NaBaCr2F9 (P21/c): calculated and measured properties

### Volume
| source | value | notes |
|---|---|---|
| r2SCAN+U | 13.13 Å³/atom | calculated |
| experiment | 13.15 Å³/atom | diffraction |